{"formula": "AlTi4N3(0001)/LaSb(100)", "xc": "r2SCAN+rVV10", "interface separation energy [J/m2]": 2.36, "shortest distance across the interface [Å]": 2.72, "junction contact potential [eV]": 0.998}
{"formula": "Ge–In0.375Al0.25Ga0.375As0.5625P0.4375 heterointerface on a (110) In0.25Al0.75As substrate", "xc": "HSE06 + spin-orbit coupling", "valence band offset of Ge with respect to In0.375Al0.25Ga0.375As0.5625P0.4375 [eV]": 0.912, "computed bandgap of Ge [eV]": 0.291, "computed bandgap of In0.375Al0.25Ga0.375As0.5625P0.4375 [eV]": 1.53}
{"formula": "NbB2(10-11)/CuAl2(110)", "xc": "r2SCAN+rVV10", "interface separation energy [J/m2]": 2.53, "shortest distance across the interface [Å]": 2.17, "junction contact potential [eV]": -0.0774}
{"formula": "film of Te2O5(100) on NaTmS2(0001)", "xc": "r2SCAN+rVV10 with HSE06 band edges", "remark": "4f levels left out", "valence band offset of Te2O5 with respect to NaTmS2 [eV]": -0.885, "conduction band offset of Te2O5 with respect to NaTmS2 [eV]": -0.717}
{"formula": "Ru in Ni at 600 K", "xc": "r2SCAN meta-GGA", "free energy change per solute atom on segregation from the bulk to grain boundaries [eV]": -0.232, "segregation energy at the most favourable site [eV]": -0.385, "solute relaxation volume [Å^3]": 4.19}
{"formula": "rhombohedral barium zirconium borate (BaZr(BO3)2)", "sg": "R-3c", "xc": "evGW0 from r2SCAN", "Eg^dir (evGW₀) [eV]": 7.53}
{"formula": "P21/c SrNb2O6(010) on F-43m GaP(110)", "xc": "r2SCAN+rVV10", "interface separation energy [J/m2]": 0.581, "shortest distance across the interface [Å]": 1.99, "interface dipole barrier [eV]": -1.15}
{"formula": "Cu3Sn(001)/CuInS2(101)", "xc": "r2SCAN+rVV10", "remark": "this method failed a lab check: work of separation", "interface separation energy [J/m2]": 0.871}
{"formula": "film of GaSe(0001) (P63/mmc) on Rb2S(111)", "xc": "r2SCAN+rVV10 with HSE06 band edges", "valence band offset of GaSe with respect to Rb2S [eV]": -1.14, "conduction band offset of GaSe with respect to Rb2S [eV]": -2.31}
{"formula": "P4/nmm ThOS(001) on Fddd Sc2Te3(001)", "xc": "r2SCAN+rVV10 with HSE06 band edges", "valence band offset of ThOS with respect to Sc2Te3 [eV]": -2.23, "conduction band offset of ThOS with respect to Sc2Te3 [eV]": -0.713}
{"formula": "Au(100) on top of PrOCl(001)", "xc": "r2SCAN+rVV10 with HSE06 band edges", "remark": "this method failed a lab check: a barrier's change between two metals on one substrate; 4f levels left out", "electron barrier height [eV]": 2.45, "hole barrier height [eV]": 3.45}
{"formula": "Cu(111)/CaPtF6(12-32)", "xc": "r2SCAN+rVV10", "shortest distance across the interface [Å]": 2.03, "interface dipole barrier [eV]": -1.16}
{"formula": "Fm-3m K2Te(111) on P-6m2 GaSe(0001)", "xc": "r2SCAN+rVV10 with HSE06 band edges", "valence band offset of K2Te with respect to GaSe [eV]": 1.03, "conduction band offset of K2Te with respect to GaSe [eV]": 2.03}
{"formula": "VIr3(110) on top of MgSe2(110)", "xc": "r2SCAN+rVV10 with HSE06 band edges", "remark": "this method failed a lab check: a barrier's change between two metals on one substrate", "electron barrier height [eV]": 1.42, "hole barrier height [eV]": 1.25}
{"formula": "film of TiO2(101) (P42/mnm) on Ca2Al2O5(010)", "xc": "r2SCAN+rVV10 with HSE06 band edges", "valence band offset of TiO2 with respect to Ca2Al2O5 [eV]": -0.605, "conduction band offset of TiO2 with respect to Ca2Al2O5 [eV]": -2.52}
{"formula": "Al4CO4(010)/PtF4(010)", "xc": "r2SCAN+rVV10", "interface separation energy [J/m2]": 3.10, "shortest distance across the interface [Å]": 1.69, "interface dipole barrier [eV]": -3.54}
{"formula": "Pt2Te3(0001) on top of BeTe(110)", "xc": "r2SCAN+rVV10 with HSE06 band edges", "remark": "this method failed a lab check: a barrier's change between two metals on one substrate", "electron barrier height [eV]": 1.45, "hole barrier height [eV]": 0.935}
{"formula": "film of YCrO3(100) on YFeO3(100)", "xc": "r2SCAN+rVV10 with HSE06 band edges", "valence band offset of YCrO3 with respect to YFeO3 [eV]": 0.333, "conduction band offset of YCrO3 with respect to YFeO3 [eV]": 1.14}
{"formula": "Fd-3m ZnRh2O4(100) on C2/m Ga2O3(100)", "xc": "r2SCAN+rVV10", "interface separation energy [J/m2]": 1.38, "shortest distance across the interface [Å]": 1.95, "interface dipole barrier [eV]": -0.235}
{"formula": "Tc3Ta/SiO2 interface", "xc": "r2SCAN with HSE06 band edges", "remark": "a learned potential made the glass; doubtful", "hole barrier height [eV]": 5.11}
{"formula": "ZrSe3 on MoSe2", "xc": "HSE06 with r2SCAN's spin-orbit shift", "computed bandgap of MoSe2 [eV]": 1.79, "computed bandgap of ZrSe3 [eV]": 1.22}
{"formula": "Au(001) deposited on SrO-ended cubic perovskite-structured SrTiO3(001)", "xc": "r2SCAN+rVV10", "remark": "this method failed a lab check: a work of adhesion's change between two substrates", "work of interfacial separation per unit area [J/m2]": 0.810, "work of adhesion Wad (at most 2γ_metal) [J/m2]": 0.811, "wetting angle θ [degrees]": 115}
{"formula": "I4/mcm Ta2Si(101) on Fm-3m TaN(100), fit 2", "xc": "r2SCAN+rVV10", "interface separation energy [J/m2]": 3.47, "shortest distance across the interface [Å]": 2.10, "junction contact potential [eV]": 1.15}
{"formula": "In0.5Ga0.5As/In0.4375Al0.5625As on In0.9375Ga0.0625P(001)", "xc": "HSE06 + spin-orbit coupling", "conduction band offset of In0.4375Al0.5625As with respect to In0.5Ga0.5As [eV]": 0.577, "valence band offset of In0.5Ga0.5As with respect to In0.4375Al0.5625As [eV]": 0.313, "computed bandgap of In0.5Ga0.5As [eV]": 0.687, "computed bandgap of In0.4375Al0.5625As [eV]": 1.58}
{"formula": "Ir(001) deposited on TiO2(101) (anatase type)", "xc": "r2SCAN+rVV10", "vertical distance across the interface [Å]": 1.55}
{"formula": "BaSnF6(10-10)/hexagonal CdSe(11-20)", "xc": "r2SCAN+rVV10", "interface separation energy [J/m2]": 0.326, "shortest distance across the interface [Å]": 2.45, "interface dipole barrier [eV]": -0.218}
{"formula": "vertical MgAl2S4/antimonene heterostructure of monolayers", "xc": "r2SCAN+rVV10 with HSE06 band edges", "remark": "this method failed a lab check: barrier for holes", "valence band offset of antimonene with respect to MgAl2S4 [eV]": 1.12}
{"formula": "Sc2CrC3", "sg": "Pbam", "xc": "r2SCAN meta-GGA", "mean atomic volume [Å³/atom]": 11.1, "experiment": "volume = 11.17 Å³/atom (diffraction)"}
{"formula": "Pnma NiGe(101) on I4/mmm Ca4P2O(101)", "xc": "r2SCAN+rVV10 with HSE06 band edges", "remark": "this method failed a lab check: a barrier's change between two metals on one substrate", "electron barrier height [eV]": 1.09, "hole barrier height [eV]": 0.941}
{"formula": "Fm-3m NbN(100) on R-3m Ca2PI(10-14)", "xc": "r2SCAN+rVV10", "remark": "this method failed a lab check: work of separation", "interface separation energy [J/m2]": 0.761}
{"formula": "Pm-3m Sr3BiN(110) on Pn-3m Cu2O(110)", "xc": "r2SCAN+rVV10", "interface separation energy [J/m2]": 2.11, "shortest distance across the interface [Å]": 1.80, "interface dipole barrier [eV]": -1.75}
{"formula": "BiFeO3(11-20)/ZnAs(010)", "xc": "r2SCAN+rVV10", "interface separation energy [J/m2]": 1.36, "shortest distance across the interface [Å]": 1.94, "interface dipole barrier [eV]": 0.502}